First-principles data

AgHg3Mg2 (R-3m, #166) by r2SCAN meta-GGA -> mass density 9.632 g/cm^3, mean NN distance 2.951 Å, a 5.789 Å, lattice constant c 13.51 Å, average distance d_avg from Hg to the 6 nearest atoms 2.864 Å
Mn2RuTi2 (R-3m, #166) by r2SCAN meta-GGA (remark: doubtful) -> mass density 6.863 g/cm^3, mean NN distance 2.579 Å, a 4.430 Å, lattice constant c 13.10 Å, average distance from the Mn site to its 14 nearest neighbors 2.861 Å
As4CaCd5 (P-3m1, #164) by r2SCAN meta-GGA -> mass density 6.313 g/cm^3, mean NN distance 2.775 Å, a 4.378 Å, lattice constant c 14.29 Å, mean radius of the first coordination shell around the cadmium site 2.814 Å
Mg2O3Zn (P-3m1, #164) by r2SCAN meta-GGA -> mass density 4.751 g/cm^3, mean NN distance 2.104 Å, a 2.991 Å, lattice constant c 7.306 Å, average distance from the Zn site to its 6 nearest neighbors 2.135 Å
Al3AsGaN2P (Cm, #8) by r2SCAN meta-GGA -> mass density 3.836 g/cm^3, mean NN distance 2.076 Å, a 7.013 Å, b 7.098 Å, lattice constant c 6.063 Å, interaxial angle β in the conventional cell 125.3 °
Pd9TaV2 (P-3m1, #164) by r2SCAN meta-GGA -> mass density 11.55 g/cm^3, mean NN distance 2.748 Å, a 5.523 Å, lattice constant c 6.752 Å, average distance d_avg from V to the 12 nearest atoms 2.763 Å, average distance d_avg from Ta to the 12 nearest atoms 2.754 Å
Al2Te4Zn (P4/nbm, #125) by r2SCAN meta-GGA -> mass density 4.983 g/cm^3, mean NN distance 2.717 Å, a 7.884 Å, lattice constant c 6.752 Å, average distance from the Zn site to its 8 nearest neighbors 3.324 Å; vs expt.: Al2Te4Zn (phase not stated): density = 4.95 g/cm³ (defect chalcopyrite structure uncertain)
2H-Ag by r2SCAN meta-GGA -> mass density 10.33 g/cm^3, mean NN distance 2.901 Å, a 2.909 Å, lattice constant c 4.732 Å, average distance from the Ag site to its 12 nearest neighbors 2.905 Å; vs expt.: a = 2.93, c = 4.79 Å (diffraction); Ag (cubic close-packed, Fm-3m): density = 10.5 g/cm³